r2SCAN run on Mn2 O3 Zn1 (Cmc2_1) finished: spin polarisation of a current along its best direction = 0.0 %, largest altermagnetic splitting = 0.00 eV, mean altermagnetic splitting = 0.000 eV, lead of the best altermagnetic order over the best other = -1.4 meV per magnetic atom
r2SCAN run on Mo2 Sc1 Sn6 (C222) finished: net magnetic moment = 0.0 μB per atom
a Pourbaix diagram (r2SCAN, with tabulated energies of ions and oxides) run on Ni1 Se1 Te1 (P-3m1) finished: share of its atoms other than O and H that dissolve or leave as gas at pH 0 and 0 V = 67 %, volume of the solids with oxygen that it turns into at pH 0 and 0 V, over its own = 0.0, driving force to decompose in water at pH 0 and 0 V = 0.19 eV per atom
r2SCAN run on MgCu2-type GdCo2 finished: largest atomic moment = 7.41 μB, magnetisation = 1.27 T, size of the spin polarisation at Fermi level = 77 %, lead of parallel spins over the best other order = -119 meV per magnetic atom [lab value: saturation magnetisation 0.65 T (293 K)]
r2SCAN+U+rVV10 run on CoCl2·2H2O (C2/m) finished: largest atomic moment = 2.58 μB, magnetisation = 0.00 T, lead of parallel spins over the best other order = -2 meV per magnetic atom [lab value: ordered moment 3.3 μB (for Co), saturation moment per atom 0.3333 μB (in a saturating field, 4 K, magnetization)]
G₀W₀@r2SCAN (with r2SCAN's spin-orbit coupling added) run on Ba2 O6 Sr1 W1 (C2/m) finished: theoretical least direct gap by G0W0 with spin-orbit coupling = 4.81 eV, theoretical excess of the least direct gap over the band gap by G0W0 with spin-orbit coupling = 0.13 eV
r2SCAN run on chromium diboride (CrB2) (R-3m) finished: bulk modulus = 285 GPa [lab value: CrB2 (P6/mmm): bulk modulus 228 GPa]
HSE06 run on yttrium oxide bromide (YOBr) (P4/nmm) finished: theoretical band gap = 5.7 eV
r2SCAN run on wurtz-stannite Cu2FeSiS4 finished: density = 3.94 g/cm³, energy above competing phases = -11 meV/atom, cohesive energy = 4.19 eV/atom [lab value: density 3.85 g/cm³ (orthorhombic, calculated from X-ray cell)]
BEEF-vdW run on sodium ferrite (NaFeO2) (Ima2) finished: largest atomic moment = 3.33 μB, magnetisation = 0.00 T, lead of parallel spins over the best other order = -529 meV per magnetic atom [lab value: NaFeO2 (R-3m): saturation moment per atom 1.25 μB (in a saturating field, pulsed-field magnetization to 25 T); NaFeO2 (β, Pna21): ordered moment 4.2 μB (for Fe, 290 K)]
r2SCANh run on SrY2TiO6 (P21) finished: net magnetic moment = 0.0 μB per atom
PBE run on Ga1 Sc2 Zn1 (Fm-3m) finished: volume = 19 Å³ per atom
r2SCAN run on Al1 Nb1 Tc2 (Fm-3m) finished: density = 8.73 g/cm³, cohesive energy = 6.05 eV/atom, states at Fermi level = 0.90 per eV per atom
DD-r2SCANH run on Al3 B2 O20 P5 (I-4) finished: theoretical band gap = 10.8 eV
r2SCAN run on B1 Pd1 (P6_3/mmc) finished: theoretical band gap = 0.0 eV
r2SCAN+rVV10 run on CsPSe4 (C2/m) finished: formation energy = -0.5 eV per atom